Simulation summary

TM run on B4N2PAs (Cm), on the lattice of B4N2PSb finished: DOS within ~0.2 eV of EF = 0.200 states/eV per atom
MACE-MPA-0 (machine-learned potential) run on PdS (P63/mmc) finished: atomic volume = 16.7 Å³ per atom; vs experiment: PdS (P42/m): volume 17.07 Å³/atom (diffraction)
DFT-PBEsol run on Rh13Cr3 (#38) finished: a-axis length = 7.469 Å, unit-cell parameter b = 7.479 Å, lattice parameter c = 7.542 Å, volumetric mass density = 11.78 g/cm^3, average nearest-neighbor distance = 2.583 Å, shortest center-to-vertex distance in the Rh coordination polyhedron = 2.543 Å
r²SCAN+D3(BJ) run on C8H8I4 (#14), on the lattice of C8H8Br4 finished: orientationally averaged effective hole mass (harmonic average) = 0.934 m0